Mg3SbN (Pm-3m), neutral N vacancy by r²SCAN → total magnetic moment difference (cell with one vacancy minus perfect cell) 0.00 μ_B
cubic Ba<sub>2</sub>Sb<sub>7</sub>I (P2<sub>1</sub>3, No. 198) by r²SCAN → net magnetic moment μ 0.00 μ_B/atom
monoclinic MgB<sub>2</sub>O<sub>4</sub> (P2<sub>1</sub>, No. 4) by r²SCAN → V/N 8.3 A^3/atom
triclinic K<sub>5</sub>V<sub>2</sub>O<sub>12</sub> (P1, No. 1) by r²SCAN (remark: the magnetic order is undecided) → net magnetic moment μ 0.16 μ_B/atom
orthorhombic GaPt<sub>4</sub>La (Cmmm, No. 65) by r²SCAN → V/N 18.4 A^3/atom
rhombohedral CuGe<sub>64</sub> (R-3m, No. 166) by r²SCAN → modulus of elasticity in shear 45 GPa, Young modulus 111 GPa
orthorhombic CdYCsSe<sub>3</sub> (011) (Cmcm, No. 63) by r2SCAN+rVV10 → surface formation energy 0.49 J/m²
orthorhombic Cu<sub>2</sub>BaO<sub>4</sub> (Cmmm, No. 65) by r²SCAN → bulk modulus 69 GPa
CaMg15O16 (Pmma) by HSE06 → theoretical density 3.58 g/cc, formation energy ΔE<sub>cp</sub> relative to the most competing phases 31 meV atom⁻¹
O3-ScNaO<sub>2</sub> (R-3m, No. 166) by r²SCAN → V/N 11.6 A^3/atom; vs lab value: volume 11.77 Å³/atom (diffraction)
ScFeGe2 (Pbam), (010) surface by r²SCAN → WF 3.37 eV
monoclinic ThCu<sub>2</sub>SrS<sub>4</sub> (P2/m, No. 10) by r²SCAN → electronic contribution to the dielectric constant from r2SCAN 6.07
cubic NiSrSi (P2<sub>1</sub>3, No. 198) by r²SCAN → V/N 20.7 A^3/atom
monoclinic NiY<sub>3</sub>Te<sub>2</sub> (C2/m, No. 12) by r²SCAN → net magnetic moment μ 0.00 μ_B/atom
monoclinic NbZrS<sub>3</sub> (P2<sub>1</sub>/m, No. 11) by r²SCAN → bulk modulus 82 GPa
SiSe2 (P42/nmc) by the study of doping limits (r2SCAN+rVV10, against HSE06's band edges) → p-type Fermi-level pinning energy above the valence-band maximum -1.20 eV, E<sub>CBM</sub> − E<sub>pin</sub> for n-type doping -0.64 eV
trigonal CuSbTe (0001) (P-3m1, No. 164) by r²SCAN → WF 5.47 eV
tetragonal Cu<sub>8</sub>PbCa<sub>7</sub>O<sub>16</sub> (100) (P4/mmm, No. 123) by r²SCAN (remark: may be polar) → surface formation energy 1.15 J/m²
Na2ZrSn2O7 (P-1) by r2SCAN+rVV10 → bulk modulus 73 GPa
triclinic Sn<sub>7</sub>Cs<sub>24</sub>As<sub>2</sub>Te<sub>23</sub> (010) (P1, No. 1) by r²SCAN → surface formation energy 0.19 J/m²
LaRhSi (P4/nmm), (001) surface by r²SCAN → surface formation energy 0.40 J/m²
Cu3Au-type InZr<sub>3</sub> by r²SCAN → net magnetic moment μ 0.00 μ_B/atom
orthorhombic SrBa<sub>2</sub>Na<sub>6</sub>Te<sub>6</sub> (Pnma, No. 62) by r2SCAN+rVV10 → V/N 34.5 A^3/atom
tetragonal MgBaC (P4/nmm, No. 129) by r²SCAN → calculated energy band gap 0.00 eV